Computed values

formula  space group  case  functional  remark  result  measured
Ca2Rh3As  R-3m  -1% biaxial strain in the (0001) plane  HSE06  -  atomic volume 17.2 Å3/atom  -
LaHTeSe  Pm  -  LDA  -  CBM effective mass 1.03 m0  -
Mg5Cu3  Cmmm  -  PET-OMat-S (machine-learned potential)  -  softest optical mode frequency at q = 0 (negative if unstable) 50.02 1/cm  -
antiperovskite Sr3SnO  Pm-3m  (001)-plane biaxial strain: -2.4%  N12  -  strain energy 11.61 meV per atom; average of the two in-plane principal stresses (tension taken as positive) -2.858 GPa  -
ordered Mg0.75Zn0.25Se0.75Te0.25  Pm  in the unit cell of Cd3ZnSe3Te  evGW0@r²SCAN  -  calculated energy band gap 3.30 eV  -
SrNiP  P-6m2  on the lattice of SrPtP  HSE06  -  calculated energy band gap 0.00 eV  -
CaSnO3  Imma  -  r²SCAN50+SOC  -  calculated energy band gap 7.41 eV  CaSnO3 (perovskite, Pnma): optical gap 4.44 eV
K5AgO2S  P4/mmm  -  GGA-PBEsol  -  ΔH_f -1.02 eV atom⁻¹  -
Mn2N  Pnnm  -  r²SCAN  -  ρ 6.876 g/cc; average nearest-neighbor distance 1.951 Å; a-axis length 4.377 Å; b-axis lattice constant 4.919 Å; lattice parameter c 2.779 Å; ⟨d⟩ from the Mn site to its 3 NNs 1.959 Å  Mn2N (phase not stated): density 6.572 g/cm³ (X-ray density)
KCdSbBr3Cl3  P1  -  r²SCAN  -  average distance d_avg from Br to the 2 nearest atoms 2.799 Å  -
In6As5Sb  P-4m2  -  PET-OMat-S (machine-learned potential)  -  modulus of rigidity (Hill average) 23.59 GPa; Young's modulus (Voigt–Reuss–Hill average) 60.47 GPa; c11 82.13 GPa; c12 20.55 GPa; c13 36.00 GPa; c33 66.01 GPa  -
Cd4Hg2SSe5  P3m1  -  r²SCAN  doubtful: two programs disagree under PBEsol  directionally averaged lattice thermal conductivity κ_L at 300 K 1.153 W/(m K); lattice thermal conductivity κ_⊥ (normal to c) at 300 K 1.384 W/(m K); κ_ph ∥ c at 300 K 0.692 W/(m K); Tr(κ_L)/3 at 300 K with zero isotopic mass variance 1.163 W/(m K)  -
YAgSi  P-6m2  -  r²SCAN  -  ΔH_f -0.56 eV atom⁻¹  -
chalcopyrite ZnGeAs2  -  (001)-plane biaxial strain: +3.6%  GGA-PBEsol  without LO-TO splitting  maximum zone-center phonon frequency (no LO-TO splitting) 257 1/cm  unstrained ZnGeAs2 (I-42d): highest zone-centre phonon 276 cm⁻¹ (room-temperature micro-Raman)
AgYSn2  P4/mmm  -  GGA-PBEsol  -  softest optical mode frequency at q = 0 (negative if unstable) 66.89 1/cm  -
Sc3SeS  P2/m  in the unit cell of In3SeS  GGA-PBEsol  -  density of electronic states g(E) within roughly 0.2 eV on either side of the Fermi level 0.907 states/eV per atom  -
GaB4P5  R3m  -  AM05  -  density of electronic states g(E) within roughly 0.2 eV on either side of the Fermi level 0.087 states/eV per atom  -
Ba2CuO2F  R-3m  (0001)-plane biaxial strain: +2%  r²SCAN+D3(BJ)-ATM  -  softest optical mode frequency at q = 0 (negative if unstable) 56.45 1/cm; direction-averaged optical dielectric constant 3.531; zero-frequency electronic refractive index (directional average) 1.879; optical birefringence (extraordinary minus ordinary) -0.119  -
ordered Hf0.5Zr0.5O2  Pc  -  PET-OMat-S (machine-learned potential)  without LO-TO splitting  maximum zone-center phonon frequency (no LO-TO splitting) 735 1/cm  -
V2Ga  I4/mmm  -  PBEsol+DMFT  -  largest long-lived d-shell local moment in the paramagnetic state 0.306 Bohr magnetons; maximum instantaneous local moment of a d shell 1.905 Bohr magnetons; quasiparticle mass enhancement 1.351  -
ScPdCuSn  F-43m  -  GGA-PBEsol  -  ΔH_f -0.66 eV atom⁻¹  -
WVS3Se  P3m1  (0001)-plane biaxial strain: +1.5%  r²SCAN+D3(BJ)  -  density of electronic states g(E) within roughly 0.2 eV on either side of the Fermi level 0.244 states/eV per atom; spin polarisation of the electronic states near the Fermi level -39.97 %; maximum atom-resolved spin moment 1.023 Bohr magnetons; strain energy 6.224 meV per atom; average of the two in-plane principal stresses (tension taken as positive) 3.386 GPa  -
TiW3S5Te3  P3m1  -  r²SCAN+D3(BJ)  without LO-TO splitting  maximum zone-center phonon frequency (no LO-TO splitting) 426 1/cm  -
Ga2Al3O8  C2/m  (010)-plane biaxial strain: -1%  TASK  -  calculated energy band gap 0.00 eV  -
HfRhCuSi2  I-4m2  -  AM05  -  calculated energy band gap 0.00 eV  -
InGaAsP  I212121  -  GGA-PBEsol  -  ΔH_f -0.27 eV atom⁻¹  -
ZrSiC2  P3m1  (0001)-plane biaxial strain: -2.4%  r²SCAN  -  strain energy 12.47 meV per atom; average of the two in-plane principal stresses (tension taken as positive) -6.458 GPa  -
NbWS3Te  P3m1  -  rVV10  -  c33 65.67 GPa; c44 8.90 GPa; Poisson's ratio (Voigt–Reuss–Hill average) 0.280  -
C15 TiCo2  Fd-3m  (110)-plane biaxial strain: +3%  GGA-PBEsol  -  calculated energy band gap 0.00 eV  -
Mg2AuN  R3m  -  HSE06  doubtful: it includes the strain energy of another functional's geometry  ΔH_f -0.59 eV atom⁻¹  -
Ba2GaSi3  Pmm2  -  r²SCAN  -  ΔH_f -0.48 eV atom⁻¹  -
Ba3La  Cmmm  -  PET-OMat-S (machine-learned potential)  without LO-TO splitting  maximum zone-center phonon frequency (no LO-TO splitting) 77 1/cm  -